Within r2SCAN+rVV10, a neutral Se vacancy in Pb3S2Se (space group Immm) (30-atom cell, from the pure elements) (remark: doubtful: it includes the strain energy of another functional's geometry) is found to have an E_f of 2.19 eV.
Ag1 Ti2 (space group I4/mmm, #139) was studied in LDA, where its lattice parameter a equals 2.852 Å, its lattice parameter c equals 11.81 Å, its theoretical density equals 7.038 g/cc, its mean nearest-neighbour distance equals 2.777 Å and its shortest interatomic distance equals 2.739 Å. In the lab, it shows a = 2.96, c = 11.85 Å (MoSi2 type (C11b), converted to the accepted unit cell).
Within PBE, Mo1 Re1 S2 Te2 (space group Imm2, #44) is found to have a mean atomic volume of 22.4 Å3/atom.
Within PBE, a (100)-oriented surface of Ba1 Cd1 F1 Sb1 (space group P4/nmm, #129) (t_film = 9.3 Å) is found to have a surface energy σ of 0.46 J m⁻².
A (100)-oriented surface of Sb1 Te4 V1 (space group Pmn2₁, #31) (t_film = 3.6 Å) was studied in PET-OMAD-S (machine-learned potential), where its surface energy σ equals 0.26 J m⁻².
A (0001)-oriented surface of ilmenite-type lithium niobate (t_film = 4.6 Å) was studied in vdW-DF (remark: doubtful: it includes the strain energy of another functional's geometry), where its surface energy σ equals 0.52 J m⁻².
ordered CsCd₀.₅Hg₀.₅Br₃ (space group P3̄m1, #164) was studied in PBEsol (remark: doubtful), where its harmonic average of the effective mass of holes over crystal directions equals 0.918 m₀.
A (112̄0)-oriented surface of ordered Mg₀.₅Cd₀.₅Se (space group P3m1, #156) (t_film = 6.5 Å) was studied in PBE, where its valence band maximum below the vacuum level equals 5.98 eV.
cubic cadmium sulphide (space group F4̄3m, #216) was studied in r2SCAN, where its mean atomic volume equals 25.5 Å3/atom. Experimentally, it has a volume of 24.81 Å³/atom (diffraction).
Within PET-OMat-S (machine-learned potential), ordered Hf₀.₅Ti₂.₅CrN₄ (space group I4/mmm, #139) (remark: not the ground state) is found to have a formation energy of -1.44 eV per atom.
A Cl substitutional on S in Cs4 S4 Sn1 (space group P4̄3m, #215) (1 of 16 replaced) was studied in HSE06@PBE (remark: doubtful), where its computed max. energy gap near EF equals 1.159 eV.
Within PBEsol, a slab cut parallel to the (101̄0) plane of gallium nitride (GaN) (t ≈ 14 Å, outermost Ga atoms replaced with In) is found to have an electron affinity (EA) of 4.26 eV.
A slab cut parallel to the (110) plane of ordered Mg₀.₅Zn₀.₅O (~8 Å thick ({100} of the parent cubic lattice), outermost Zn replaced by Sn) was studied in PBEsol, where its valence band maximum below the vacuum level equals 4.62 eV.
A (100)-oriented surface of FeB-type hafnium monosilicide (t_film = 3.4 Å) was studied in r2SCAN, where its DOS near EF (about ±0.2 eV) equals 0.746 states/eV per atom.
A neutral vacant Fe site in rhombohedral bismuth ferrite (space group R3c, #161) (cell size N_atoms = 40) was studied in optB88-vdW, where its cell spin magnetic moment equals 2 μ_B and its maximum local spin moment equals 3.631 μ_B.
A (112̄0)-oriented surface of L11 CoPt (space group R3̄m, #166) (t_film = 5.3 Å) was studied in PBEsol, where its computed Eg equals 0.00 eV. When bulk CoPt (phase not stated) is measured, the band gap is 0 eV (metallic, no gap).
Within PET-OMat-S (machine-learned potential), Cd2 Co3 Mg1 O6 (space group Cm, #8) is found to have a Hill shear modulus of 27.45 GPa, an aggregate Young's modulus Y (VRH) of 76.07 GPa and a highest phonon frequency at q = 0 for the cell used in the calculation of 541.9 cm^-1.
A Cl substitutional on S (next to 2 Nb and 1 Ti) in Nb1 S4 Ti1 (space group Cmmm, #65) (1 of 16 replaced) was studied in PBEsol, where its DOS near EF (about ±0.4 eV) equals 0.422 states/eV per atom.
A sheet of PbGa2GeTe2 (space group C2/m) (1 layer) was studied in PET-MAD-S 1.6 (machine-learned potential) (remark: doubtful: it includes the strain energy of another functional's geometry), where its formation energy equals -0.20 eV per atom.
Mo6 Ti1 (space group C2/m, #12) was studied in EAM (force field), where its mean atomic volume equals 15.9 Å3/atom.
A Sc substitutional on Ca in Ca1 Ge1 Hg1 Sb2 (space group P6̄m2, #187) (dopant: Sc, 25%) was studied in r2SCAN, where its lattice parameter a equals 4.327 Å, its lattice parameter c equals 18.81 Å, its ⟨d⟩ from the doped site to its 12 NNs equals 3.536 Å and its volume change per atom equals -0.811 %.
A slab cut parallel to the (110) plane of Ag1 Se1 (t ≈ 10 Å, outermost Se atoms replaced with S) was studied in PBEsol, where its computed Eg equals 0.00 eV.
ordered In₀.₅Ga₀.₅S (space group R3m, #160) was studied in PBEsol+D3(BJ)+SOC, where its computed Eg^dir equals 0.840 eV.
Within LDA, a (001)-oriented surface of Ga2 Ge2 O7 (space group C2/c, #15) (t_film = 13.9 Å) is found to have a computed Eg of 2.49 eV.
Within EAM (force field), a (110)-oriented surface of Ta1 W1 (space group Cmme, #67) (t_film = 5.2 Å) is found to have a surface energy σ of 2.62 J m⁻².
A P substitutional on Se in germanium diselenide (GeSe₂) (space group I4̄2d, #122) (1 of 16 replaced) was studied in RPBE, where its cell spin magnetic moment equals 1 μ_B and its maximum local spin moment equals 0.335 μ_B.
Within PBE, a neutral Pd vacancy in PdAu (space group R-3m) (32-atom cell) (remark: doubtful) is found to have a DOS near EF (about ±0.4 eV) of 0.673 states/eV per atom.
A Li substitutional on Cd in defect chalcopyrite CdAl₂Te₄ (1 of 5 replaced) was studied in PBE, where its lattice parameter a equals 6.258 Å, its lattice parameter c equals 11.88 Å, its ⟨d⟩ from the doped site to its 4 NNs equals 2.774 Å and its volume change per atom equals -1.039 %.
Neutral Li at an interstitial site in ordered CdS₀.₂Se₀.₈ (space group Imm2, #44) (relative to the pure elements, supercell of 30 atoms) was studied in PET-OMat-S (machine-learned potential), where its E_f equals -0.87 eV.
An Al substitutional on B (site 3 of 3) in hP12-tungsten diboride (space group P6₃/mmc, #194) (dopant: Al, 12.5%) was studied in r2SCAN, where its DOS near EF (about ±0.4 eV) equals 0.388 states/eV per atom.
Within PBEsol, a H substitutional on O in Ca1 O4 Pd3 (space group Pm3̄n, #223) (1 of 16 replaced) is found to have a DOS near EF (about ±0.4 eV) of 0.263 states/eV per atom.
A 2D sheet of Mo2 S6 W1 was studied in LDA, where its valence band maximum below the vacuum level equals 6.06 eV.